First-principles data

zinc monoselenide, +1% isotropic strain within the (111) plane by PBEsol => softest optical mode frequency at q = 0 (negative if unstable) 205.6 cm-1, mean κ_lat (T = 300 K) 18.85 W m⁻¹ K⁻¹, lattice thermal conductivity κ_⊥ (normal to c) at room temperature 18.64 W m⁻¹ K⁻¹, lattice thermal conductivity parallel to c (300 K) 19.27 W m⁻¹ K⁻¹, orientation-averaged phonon thermal conductivity at room temperature for isotopically pure material 19.84 W m⁻¹ K⁻¹ [observed: unstrained ZnSe (F-43m): thermal conductivity = 18 W/(m K) (polycrystal, CVD), thermal conductivity = 19 W/(m K) (300 K); unstrained ZnSe (sphalerite, F-43m): thermal conductivity = 19 W/(m K)]
anatase-type ZrO2 in I41/amd by LDA => atomic volume 13.9 Å^3/atom [observed: ZrO2 (P21/c): volume = 11.74 Å³/atom (diffraction)]
B11 TiAu in P4/nmm, no. 129 by r²SCAN => bulk resistivity at room temperature 16.1 micro-ohm cm
B2 SrCd, sheared by +3.38% between the [001] and [110] axes by PBEsol => density of states within about 0.2 eV of the Fermi energy 0.682 states/eV per atom, ⟨v_F⟩ 5.741 10⁵ m/s, strain energy E_s 2.437 meV/atom, shear stress 0.752 GPa
barium hydride nitride in R-3m, no. 166, +1% isotropic strain within the (0001) plane by PBEsol => bulk modulus K 35 GPa
HfZr2N3 in I4/mmm, no. 139 by PET-OMat-S (machine-learned potential) => atomic volume 12.0 Å^3/atom
Sn4SbAs3 in Pm-3m, no. 221 by PBE => atomic volume 25.8 Å^3/atom
orthorhombic silicon(IV) sulfide, -1.2% isotropic strain within the (100) plane by HSE06@PBE => calculated bandgap 3.67 eV